Simulation summary

Crystal  Symmetry  System  observed  Functional  Remark  Mean atomic volume [Å3/atom]
orthorhombic Li12As2BiP  Imm2  -  -  DFT-PBEsol  -  16.8
Sc5Pt4Sn  P4/mmm  +0.8% uniaxial strain along [100]  -  MACE-MPA-0 (machine-learned potential)  -  19.0
half-Heusler ZrPdPb  F-43m  -  -  DFT-PBEsol  -  21.8
Ag2NiAu  P4/mmm  at 4.5 GPa  -  TPSS  -  15.0
trigonal Al6As5Sb  P3m1  -  -  r2SCAN+D3(BJ)  -  23.6
orthorhombic In3B2NAs4  Imm2  -  -  DFT-PBEsol  -  19.2
trigonal MgTlO6I  P312  -  -  SCAN  -  12.1
quartz-type GeO2  -  -  volume 13.53 Å³/atom (diffraction)  PET-MAD-S 1.6 (machine-learned potential)  -  13.7
kesterite Cu2HgSnSe4  -  -  Cu2HgSnSe4 (I-42m): volume 24.25 Å³/atom (diffraction)  DFT-r2SCAN  -  24.7
rhombohedral SnZnGe2O6  R3  ordered, space group R3, 100% unlike pairs  -  DFT-r2SCAN  -  10.5
tetragonal Mg5PdIn2  I4/mmm  -0.5% equibiaxial strain in (001)  -  DFT-r2SCAN  -  20.0
B4NP2As  Pmm2  -  -  HSE06+D3(BJ)  -  14.0
trigonal HfTiS2Se2  P-3m1  -  -  r2SCAN+D3(BJ)  -  22.0
triclinic Y3CuO6  P-1  -  -  N12  -  12.6
tetragonal Nb2Ir3Zn  P4/mmm  -  -  DFT-PBEsol  -  14.9
tetragonal InAu2Sb  P4/mmm  ε_[100] = +1%, uniaxial  -  DFT (LDA)  -  22.0
cubic Ar  Im-3m  2 GPa  -  HSE06+D3  -  31.3
tistarite (Ti2O3)  -  -  volume 10.53 Å³/atom (diffraction)  GFN1-xTB (tight binding)  -  9.5
Ag3Ni  P4/mmm  -  -  DFT-PBEsol  -  15.0
rhombohedral HfTiSnS6  R-3  ε_[11-20] = +0.75%, uniaxial  -  r2SCAN+D3(BJ)  -  21.7
tetragonal CClN  I4mm  -  CClN (Pmmn): volume 21.63 Å³/atom (diffraction)  r2SCAN+D3(BJ)  -  23.4
trigonal TiSn3SSe7  P3m1  3 GPa  -  rVV10  -  23.8
triclinic C6H10N22O4  P-1  1.5 GPa  C6H10N22O4 (P-1) at ambient pressure: volume 10.11 Å³/atom (173 K, diffraction)  r2SCAN+D3(BJ)  -  9.0
orthorhombic Ag7In  Pmmm  -  -  DFT-r2SCAN  -  17.9
TaNbMo8  P4/m  -  -  DFT-r2SCAN  -  16.1
rhombohedral N  R-3c  2 GPa  -  HSE06+D3  doubtful: the pseudopotential, basis or grid may have caused an error  16.5
monoclinic Zr4V4SiGe3  Pm  -  -  DFT-PBEsol  -  16.3
SrZrN2  I-42d  -  -  r2SCAN-L  -  17.9
W4Se5S3  Cm  -0.75% uniaxial strain along [010]  -  rev-vdW-DF2  -  19.6
rhombohedral Ag6Sn  R-3m  -  -  GFN1-xTB (tight binding)  -  18.4
orthorhombic RuNi6Pd2  Immm  -  -  PET-OMat-S (machine-learned potential)  -  12.2
trigonal HfTaSi2C4  P3m1  -  -  LAK  -  12.9